DFT results

| formula | space group | method | result | measured |
|---|---|---|---|---|
| Ni₂Zn₃ | R3̄m | DFT-r2SCAN | Bader partial charge averaged over Ni sites -0.28 e; Bader partial charge averaged over Zn sites 0.18 e | - |
| La₂MnSi₂ | C2/m | DFT-r2SCAN | ρλ figure of merit along the worst transport axis 721 ×10⁻¹⁶ Ω m² | - |
| La3YbO4Se3 | Amm2 | r²SCAN shifted to the HSE06 gap | RI (long-wavelength limit) 2.63; optical dielectric constant 6.91; index of refraction at 589 nm 1.81; optical birefringence (λ → ∞) 0.702; birefringence value (Δn) at λ = 589 nm 0.347; direct optical absorption onset E_onset at 1 μm⁻¹ 1.78 eV | - |
| Ni₂HfAl | P6₃/mmc | DFT-r2SCAN | ΔH_f -0.65 eV/atom | Ni2HfAl (Fm-3m): formation enthalpy -232.8 kJ/mol (high-temperature direct synthesis calorimetry) |
| La2MgZnS5 | Cmc21 | DFT-r2SCAN | principal component of the electric field gradient at the magnesium site -0.62 ×10²¹ V/m²; magnesium electric field gradient (EFG) asymmetry parameter 0.67; Mg quadrupolar coupling magnitude 2.99 MHz; highest ν_NQR(Mg) 0.835 MHz; principal component of the electric field gradient at the zinc site 6.00 ×10²¹ V/m²; zinc electric field gradient (EFG) asymmetry parameter 0.18 | - |
| Sc₆Ga₂Al | Immm | DFT-r2SCAN | 3d orbital population per Sc atom (occupied states) 1.8; Sc 3d-band center vs. E_F (occupied states) -1.18 eV; 4s orbital population per Ga atom (occupied states) 1.2; Ga 4s-band center vs. E_F (occupied states) -6.53 eV; 4p orbital population per Ga atom (occupied states) 2.8; Ga 4p-band center vs. E_F (occupied states) -2.04 eV | - |
| LaRh₂Bi₂ | P2₁/m | DFT-r2SCAN | 6s orbital population per Bi atom (occupied states) 1.6; Bi 6s-band center vs. E_F (occupied states) -11.50 eV; 6p orbital population per Bi atom (occupied states) 3.2; Bi 6p-band center vs. E_F (occupied states) -3.49 eV | - |
| Y3AgZn | Cmcm | DFT-r2SCAN | mean atomic volume 25.4 Å³/atom | - |